First-principles data

[LDA] NiPtFe2 (space group Cmmm, #65): density of states N(E) averaged over approximately E_F ± 0.2 eV = 0.701 states/eV per atom, Fermi-surface average of v_F = 3.775 10⁵ m/s, degree of spin polarisation around E_F = -24.07 %, largest local magnetic moment (spin contribution) = 2.563 μB
[PET-MAD-S 1.6 (machine-learned potential)] PbHgAuSb2 (space group Cm, #8): mean atomic volume = 28.0 Å³/atom
[r2SCAN] Fe2BiLaO6 (space group R3, #146), ε_biax = +0.8% in the (0001) plane: largest local magnetic moment (spin contribution) = 3.933 μB, E(ε) − E(0) = 1.688 meV per atom, average in-plane stress (tensile positive) = 2.699 GPa
[optB88-vdW] InAuSe2 (space group P3m1, #156): density of states N(E) averaged over approximately E_F ± 0.2 eV = 0.209 states/eV per atom
[PBE] RuBiO3 (space group R3m, #160), constrained to the BiFeO3 lattice: mean nearest-neighbour distance = 2.056 Å, avg. NN distance at the Ru site (6 neighbors) = 2.041 Å
[r2SCAN] Fe2PSe5 (space group Imma, #74) (remark: doubtful: the cell isn't fully relaxed): net magnetization = 0.00 Bohr magnetons per atom
[GLLB-SC] GaIn2P3 (space group Imm2, #44), +1.5% [100] uniaxial strain: calculated bandgap = 1.93 eV
[revPBE] HfTaC2 (space group P4/mmm, #123), constrained to the TaNbC2 lattice: density of states N(E) averaged over approximately E_F ± 0.2 eV = 0.261 states/eV per atom, Fermi-surface average of v_F = 8.163 10⁵ m/s
[LDA] VHfS4, free-standing 2D crystal, in-plane uniaxial ε = -0.8%, ⊥ shortest lattice translation: calculated bandgap = 0.00 eV
[MACE-MPA-0 (machine-learned potential)] Ca2GeO4 (calcium orthogermanate) (space group P2_1/c, #14), constrained to the Ca2SiO4 lattice: bulk modulus = 101 GPa
[GFN1-xTB (tight binding)] ordered W0.5Mo0.5Se1.75Te0.25 (space group P3m1, #156): mean atomic volume = 19.2 Å³/atom
[GFN1-xTB (tight binding)] 1T-titanium diselenide, 2 GPa (remark: doubtful: it relaxed to a cell whose proportions differ from the given one's by over 8%): density of states N(E) averaged over approximately E_F ± 0.2 eV = 0.760 states/eV per atom, Fermi-surface average of v_F = 1.033 10⁵ m/s
[SevenNet-0+D3(BJ) (machine-learned potential)] ordered InGa0.5Al0.5O3 (space group R3, #146): mean atomic volume = 10.8 Å³/atom
[PBE+D3(BJ)] ReMoW2S8 (space group P-6m2, #187), sheared by +3% between the [1-100] and [0001] axes: density of states N(E) averaged over approximately E_F ± 0.4 eV = 0.256 states/eV per atom, degree of spin polarisation around E_F = 13.17 %, largest local magnetic moment (spin contribution) = 0.237 μB, E(ε) − E(0) = 1.074 meV per atom, tangential stress = 0.643 GPa
[LDA] TiNbSi2 (space group Pmmm): distance from Nb to its farthest first-shell neighbor = 2.898 Å
[SCAN] Pb2ZrTiO6 (space group P4mm), -3% uniaxial strain along [110], other dimensions held: calculated bandgap = 1.98 eV
[PBE] Bi2GaLaO6 (space group R3, #146) (remark: doubtful): direction-averaged hole mass m_h (harmonic mean) = 1.519 mₑ
[r2SCAN] ordered Hf0.25Zr0.75O2 (space group C222, #21): formation energy = -3.79 eV atom⁻¹
[PBE] VFeBa2O6 (space group Pmm2, #25): density of states N(E) averaged over approximately E_F ± 0.2 eV = 0.268 states/eV per atom, degree of spin polarisation around E_F = -37.46 %, largest local magnetic moment (spin contribution) = 3.311 μB
[r²SCAN+D3(BJ)] Al2In2N3Sb (space group P3m1, #156): mean atomic volume = 16.4 Å³/atom
[PBE] scheelite-type KO4I: formation energy = -0.55 eV atom⁻¹; vs observed: formation enthalpy = -467.2 kJ/mol, or -0.807 eV/atom (298 K)
[MACE-MPA-0 (machine-learned potential)] Sn2Pb2Au (space group Ccc2, #37): mean atomic volume = 28.2 Å³/atom
[PBEsol] ordered Cs0.5Rb0.5InBr0.5Cl2.5 (space group Imm2, #44) (remark: doubtful): direction-averaged hole mass m_h (harmonic mean) = 0.614 mₑ
[r2SCAN] orthorhombic PVO4 (space group Cmcm, #63), ε_biax = -0.75% in the (001) plane: largest local magnetic moment (spin contribution) = 1.888 μB, E(ε) − E(0) = 1.275 meV per atom, average in-plane stress (tensile positive) = -2.047 GPa; vs observed: PVO4 (Cmcm): ordered moment = 0.8 μB (for V, at 2 K, by neutron diffraction, on a powder)
[PBE] InGa6AlN8 (space group P-42m), +2.4% biaxial strain in the (001) plane: E(ε) − E(0) = 8.932 meV per atom, average in-plane stress (tensile positive) = 5.102 GPa
[LDA] NiCo2FeB4 (space group Pm, #6), ε_biax = +1% in the (010) plane (remark: doubtful): density of states N(E) averaged over approximately E_F ± 0.2 eV = 0.270 states/eV per atom
[r2SCAN] Ag2Pt3Ru5 (space group Cmmm, #65): density of states N(E) averaged over approximately E_F ± 0.2 eV = 1.062 states/eV per atom, degree of spin polarisation around E_F = -16.41 %, largest local magnetic moment (spin contribution) = 1.297 μB
[MACE-MPA-0 (machine-learned potential)] SnGeSi4N8 (space group Pm): mean atomic volume = 11.9 Å³/atom
[GFN1-xTB (tight binding)] ordered Ga0.8Al0.2As (space group Cm, #8), +2% strain along the [010] axis, no transverse cell relaxation: E(ε) − E(0) = 2.690 meV per atom, uniaxial stress σ (positive in tension) = 1.836 GPa
[PBE+U] ordered CuIn0.5Al0.5O2 (space group P2/m, #10): CBM effective mass = 0.50 mₑ
[PBEsol+D3] ordered Sn0.5Si0.5O2 (space group P2, #3), +2% [010] uniaxial strain: CBM effective mass = 0.47 mₑ
[PBEsol] Cr3Ir (space group Pm-3n), +1.6% uniaxial strain along [110], other dimensions held: density of states N(E) averaged over approximately E_F ± 0.2 eV = 1.517 states/eV per atom, E(ε) − E(0) = 4.115 meV per atom, uniaxial stress σ (positive in tension) = 6.833 GPa